Calculated properties

HfFe₅ [F4̄3m, #216], at 7.5 GPa
functional: r2SCAN+rVV10
theoretical band gap Eg: 0.00 eV

B20 RuSi, +3% [001] uniaxial strain
functional: rVV10
remark: without LO-TO splitting
highest-frequency Γ mode without LO–TO splitting: 424 cm-1

Hf2SnSe6 [R-3]
functional: rVV10
remark: without LO-TO splitting
highest-frequency Γ mode without LO–TO splitting: 210 cm-1

Mo₂Ge [P3̄1m, #162]
functional: r²SCAN
density of states within about 0.4 eV of the Fermi energy: 0.513 states/eV per atom

Ti₆AgTe₂ [P6̄2m, #189]
functional: GGA-PBEsol
room-temperature resistivity: 75.8 μΩ-cm

ZnSiAs₂ [R3m, #160], biaxially strained by +2% in the (112̄0) plane, cell otherwise fixed
functional: HSE
strain energy per atom: 8.224 meV per atom
direction-averaged in-plane stress σip (positive for tension): 2.832 GPa

Hf₂PtSe₃Te₃ [Cm, #8], -3% [010] uniaxial strain
functional: vdW-DF-C09
remark: doubtful: the gap is so narrow that the bands may be crossed or inverted
theoretical band gap Eg: 0.11 eV

BaCu₂GeSe₄ [I222, #23], +0.75% (001) biaxial strain
functional: PET-MAD-S 1.6+D3(BJ) (machine-learned potential)
remark: without LO-TO splitting
highest-frequency Γ mode without LO–TO splitting: 271 cm-1

Zr4SnC2Sb [P-6m2]
functional: mBEEF
enthalpy of formation: -0.90 eV atom⁻¹

Ag2CdSiS4 [Pmn21], +1.6% biaxial strain in the (010) plane
functional: HSE
mean atomic volume: 22.8 Å³ per atom

Nb4Co3Ir [I4/mmm]
functional: GGA-PBEsol
enthalpy of formation: -0.18 eV atom⁻¹

ordered Co₂AsPSe₀.₅S₁.₅ [P1, #1]
functional: TASK
theoretical band gap Eg: 1.21 eV

VW₂ [I4/mmm, #139]
functional: r²SCAN
density of states within about 0.2 eV of the Fermi energy: 0.444 states/eV per atom
mean carrier speed at the Fermi energy: 6.897 10⁵ m/s
direction-averaged Drude plasma frequency: 6.936 eV
in-plane Drude plasma frequency: 7.023 eV
free-carrier plasma energy in the c direction: 6.759 eV
mean ρ0 × λ over crystal directions: 8.273 10⁻¹⁶ Ω m²

TiRh₄Zn₂Mg [P4/mmm, #123], in the TiRh₄Zn₂Al lattice
functional: GGA-PBEsol
density of states within about 0.2 eV of the Fermi energy: 0.367 states/eV per atom

ZrNi2Si2 [Fmmm]
functional: HSE
mean atomic volume: 13.5 Å³ per atom
lab value: ZrNi2Si2 (I4/mmm): volume = 13.61 Å³/atom (diffraction)

Ta₃Ti₅ [P4/mmm, #123]
functional: PET-MAD-S 1.6 (machine-learned potential)
remark: without LO-TO splitting
highest-frequency Γ mode without LO–TO splitting: 218 cm-1

TiCu₂Sn [I4/mmm, #139]
functional: GGA-PBEsol
mean ρ0 × λ over crystal directions: 10.56 10⁻¹⁶ Ω m²
ρ0λ within the basal plane: 10.95 10⁻¹⁶ Ω m²
product of resistivity and electron mean free path along the c direction: 9.848 10⁻¹⁶ Ω m²
Hill-averaged Poisson ratio: 0.404
speed of sound (longitudinal, polycrystalline): 4.393 km s⁻¹
transverse acoustic velocity vT in polycrystalline form: 1.762 km s⁻¹

Mg2CdZnSe4 [Cm]
functional: HSE
theoretical minimum direct band gap: 2.600 eV

Zr₂TiSn [P4/mmm, #123]
functional: HISS
remark: doubtful: the cell and its end members may not have kept one structure
energy relative to the composition-weighted average of Ti₃Sn and Zr₃Sn in their Pm3̄m forms: 22.77 meV per atom

hexagonal close-packed Ir
functional: LDA
density of states within about 0.2 eV of the Fermi energy: 1.134 states/eV per atom
GH: 167.6 GPa
E_VRH: 441.5 GPa
C11: 687.6 GPa
C12: 240.0 GPa
C13: 268.5 GPa
lab value: Ir (Fm-3m): shear modulus = 220.6 GPa; Ir (fcc, Fm-3m): Young's modulus = 515 GPa

CuIrNi2Al4 [Pmm2]
functional: GGA-PBEsol
room-temperature resistivity: 12.9 μΩ-cm

ordered Zr₁.₅Ti₀.₅ZnN [Pm, #6]
functional: AM05
theoretical band gap Eg: 0.00 eV

CaAl₂Si₂ [P6₃/mmc, #194]
functional: PET-OMAD-S (machine-learned potential)
GH: 30.91 GPa
E_VRH: 79.12 GPa
C11: 116.8 GPa
C12: 41.73 GPa
C13: 36.84 GPa
C33: 82.77 GPa

MgGeN₂ [I4̄2d, #122]
functional: GGA-PBEsol
Debye temperature derived from elastic moduli: 616.3 K